At the DFT (r2SCAN) level, Al5C3N in P6_3mc shows a volume of 11 Å³ per atom. When it is measured, the volume is 11.22 Å³/atom (diffraction).
At the r2SCAN+U level, Ni2V2O7 (nickel vanadium oxide) in P2_1/c (remark: the magnetic order is undecided) shows a largest atomic moment of 1.69 μB, a magnetisation of 0.00 T and a lead of parallel spins over the best other order of -3 meV per magnetic atom.
According to r2SCAN, quasi-harmonic to first order, rock-salt TiC in Fm-3m has a mean linear thermal expansion at 300 K by r2SCAN of 5.9 10⁻⁶/K, a mean linear thermal expansion from 300 to 1000 K by r2SCAN of 7.5 10⁻⁶/K, a mean Grüneisen parameter at 300 K by r2SCAN of 1.62 and a thermal pressure coefficient at 300 K by r2SCAN of 4.53 MPa/K. As measured, TiC (Fm-3m) has a linear thermal expansion coefficient of 7.6 10⁻⁶/K (298 to 1123 K).
According to DFT (r2SCAN), SrH2 (strontium hydride) in Fm-3m has a relative energy of the rutile form of 120 meV per atom.
At the DFT (r2SCAN) level, TaSiAs in P4/nmm shows a density of 9.77 g/cm³, an energy above competing phases of -48 meV/atom, a cohesive energy of 5.71 eV/atom and a states at Fermi level of 0.24 per eV per atom.
At the DFT (r2SCAN) level, Hf5Ga2C3 (hafnium gallium carbide) in R-3m shows a volume of 15 Å³ per atom.
According to DFT (r2SCAN), the (01-18) surface of Ti4C3N in R-3m has a work function of 3.9 eV.
At the r2SCAN+rVV10 level, wurtzite-derived MgGeN2 shows a mean linear thermal expansion at 300 K in the full quasi-harmonic approximation by r2SCAN of 4.2 10⁻⁶/K and a share of the positive part of the expansion at 300 K that modes with a negative Grüneisen parameter cancel, by r2SCAN of 4 %.
At the DFT (r2SCAN) level, LaAsS3 in Pna21 shows a density of 4.30 g/cm³, an energy above competing phases of 39 meV/atom and a cohesive energy of 4.46 eV/atom.
According to DFT (r2SCAN), HfMnSi in Pnma has a magnetic moment of 0.0 μB per atom.
According to hybrid DFT (HSE06), Cs2AgMnCl6 (cesium silver manganese chloride) in I4/mmm has a calculated band gap of 1.2 eV.
At the DFT (r2SCAN) level, Sc4SbTe4 in C2/m shows a volume of 28 Å³ per atom.
At the DFT (r2SCAN) level, the (11-3) surface plane of SrBiO3 (strontium bismuth oxide) in P2_1/c shows a surface energy of 0.7 J/m².
According to DFT (r2SCAN), the (010) surface plane of CaH4As2O8 in P-1 has a surface energy of 0.3 J/m².
According to HSEsol, La2CuFeO6 in R-3 has a formation energy of -2.5 eV per atom.
At the DFT (r2SCAN) level, BaHBr in P4/nmm shows a density of 4.73 g/cm³, an energy above competing phases of -47 meV/atom and a cohesive energy of 3.57 eV/atom. In the lab, it shows a density of 4.69 g/cm³ (PbFCl type).